{"formula": "SnS2", "case": "sheet", "xc": "rSCAN", "ionisation energy [eV]": 7.18}
{"formula": "ordered Mg0.5Zn0.5O", "sg": "#122", "xc": "DFT (PBE)", "cell length a [Å]": 4.598, "c [Å]": 9.286, "density [g/cc]": 4.116, "average nearest-neighbor distance [Å]": 1.991, "shortest Zn nearest-neighbor distance [Å]": 2.011}
{"formula": "SrLaGaO4", "sg": "#107", "case": "-1.5% biaxial strain in the (100) plane", "xc": "DFT (PBEsol)", "static εr": 29.0, "experimental value": "unstrained SrLaGaO4 (I4/mmm): static permittivity 22"}
{"formula": "LiSbTe2", "sg": "#227", "xc": "SCAN", "remark": "doubtful: it includes the strain energy of another functional's geometry", "heat of formation [eV per atom]": -0.46}
{"formula": "Ru2PtNi", "sg": "#123", "case": "+2.4% uniaxial strain along [100]", "xc": "revPBE", "density of states N(E) averaged over approximately EF ± 0.2 eV [states/eV per atom]": 1.630, "average Fermi velocity [10⁵ m/s]": 3.123}
{"formula": "Ge7Si5", "sg": "#156", "xc": "SevenNet-l3i5 (machine-learned potential)", "min. optical phonon freq. at Γ (imag. as negative) [cm⁻¹]": 41.51}
{"formula": "glaserite-type K1.5Na0.5SeO4", "sg": "#164", "case": "-1.5% uniaxial strain along [1-100]", "xc": "r2SCAN meta-GGA", "average transverse strain [%]": 0.352}
{"formula": "ordered Sn0.5Ge0.5S0.5Se0.5", "sg": "#26", "xc": "DFT-LDA", "computed energy band gap [eV]": 0.60}
{"formula": "gamma-Li2BeSiO4", "case": "-1% biaxial strain in the (001) plane", "xc": "vdW-DF", "computed Eg^dir [eV]": 6.158}
{"formula": "CsKSiF6", "sg": "F-43m", "case": "-0.75% uniaxial strain along [110]", "xc": "PET-OMAD-S (machine-learned potential)", "mean atomic volume [A^3/atom]": 17.4}
{"formula": "GeSi3C4", "sg": "P3m1", "xc": "GFN1-xTB (tight binding)", "mean atomic volume [A^3/atom]": 11.5}
{"formula": "bcc Mo", "case": "at 2 GPa", "xc": "DFT (PBEsol)", "mean atomic volume [A^3/atom]": 15.2, "experimental value": "Mo (Im-3m) at ambient pressure: volume 15.59 Å³/atom (diffraction)"}
{"formula": "ordered GaSe0.625S0.375", "sg": "#156", "case": "-1% biaxial strain in the (0001) plane", "xc": "PBE+D3(BJ)", "mean atomic volume [A^3/atom]": 23.1}
{"formula": "PbSe", "sg": "Cmcm", "case": "-1.2% uniaxial strain along [100]", "xc": "rev-vdW-DF2", "total energy per atom referenced to zero strain [meV atom⁻¹]": 0.662, "uniaxial normal stress (compression negative) [GPa]": -0.594}
{"formula": "TiV2NbO8", "sg": "#35", "xc": "SevenNet-0 (machine-learned potential)", "remark": "without LO-TO splitting", "highest-frequency Γ mode without LO–TO splitting [cm⁻¹]": 733}
{"formula": "Si6Ge5Sn", "sg": "Cm", "case": "+1.5% shear strain between [010] and [100]", "xc": "DFT (PBE)", "remark": "doubtful: the gap is so narrow that the bands may be inverted", "hole effective mass mh* harmonically averaged over directions [m0]": 0.108}
{"formula": "Sn3Ge3N8", "sg": "Pm", "xc": "DFT (PBEsol)", "computed Eg^dir [eV]": 0.774}
{"formula": "Y2TaNbO8", "sg": "C2", "case": "+2% biaxial strain in the (001) plane", "xc": "DFT (PBE)", "hole effective mass mh* harmonically averaged over directions [m0]": 1.863}
{"formula": "TaMoAs2I2", "sg": "Cm", "xc": "PBE+D3(BJ)", "remark": "doubtful", "density of states N(E) averaged over approximately EF ± 0.2 eV [states/eV per atom]": 0.384}
{"formula": "rutile GeO2", "sg": "P42/mnm", "case": "at 8 GPa", "xc": "MACE-MPA-0+D3(BJ) (machine-learned potential)", "mean atomic volume [A^3/atom]": 9.2, "experimental value": "GeO2 (P42/mnm) at ambient pressure: volume 9.26 Å³/atom (diffraction)"}
{"formula": "MgCuF4", "sg": "Cmmm", "xc": "DFT (PBE)", "mean atomic volume [A^3/atom]": 11.6}
{"formula": "In4GaAs5", "sg": "R3m", "case": "at 2 GPa", "xc": "DFT (PBEsol)", "computed energy band gap [eV]": 0.00, "experimental value": "In0.8Ga0.2As (alloy, zinc blende, F-43m): band gap 0.56 eV (film, 77 K, photoluminescence)"}
{"formula": "Zr12MnCoTe4", "sg": "#189", "case": "+2% biaxial strain in the (0001) plane", "xc": "DFT-LDA", "density of states N(E) averaged over approximately EF ± 0.4 eV [states/eV per atom]": 0.785, "total energy per atom referenced to zero strain [meV atom⁻¹]": 11.36, "mean biaxial stress (tension positive) [GPa]": 4.534}
{"formula": "CoRhAl2", "sg": "#123", "xc": "SevenNet-0 (machine-learned potential)", "min. optical phonon freq. at Γ (imag. as negative) [cm⁻¹]": 121.0}
{"formula": "W3CrB8", "sg": "#156", "xc": "DFT-LDA", "remark": "doubtful: it includes the strain energy of another functional's geometry", "heat of formation [eV per atom]": -0.38}
{"formula": "K2NiF4-type Sr2MoO4", "case": "at 2 GPa", "xc": "DFT (PBEsol)", "mean atomic volume [A^3/atom]": 13.6}
{"formula": "WSeTe", "sg": "#187", "case": "-0.5% biaxial strain in the (0001) plane", "xc": "rev-vdW-DF2", "cell length a [Å]": 3.398, "c [Å]": 13.65, "density [g/cc]": 9.500, "average nearest-neighbor distance [Å]": 2.641, "minimum distance from Se to its nearest neighbors [Å]": 2.566, "longest Se bond length in the first coordination shell [Å]": 2.566}
{"formula": "ordered In0.125Ga0.875As", "sg": "#156", "xc": "PET-MAD-S 1.6+D3(BJ) (machine-learned potential)", "mean atomic volume [A^3/atom]": 23.2}
{"formula": "AlRhCu2", "sg": "#123", "xc": "DFT (PBE)", "remark": "without LO-TO splitting", "highest-frequency Γ mode without LO–TO splitting [cm⁻¹]": 288}
{"formula": "Cu2PbO2", "sg": "C2/c", "case": "-2.25% biaxial strain in the (010) plane, other dimensions held", "xc": "r2SCAN meta-GGA", "effective mass of electrons [m0]": 0.38}
{"formula": "TaMoSe4", "case": "sheet, on the lattice of TaMoS4", "xc": "PBE+SOC", "computed energy band gap [eV]": 0.00}
{"formula": "InSbSe2Te", "case": "sheet", "xc": "r²SCAN+rVV10", "remark": "doubtful", "ionisation energy [eV]": 5.83}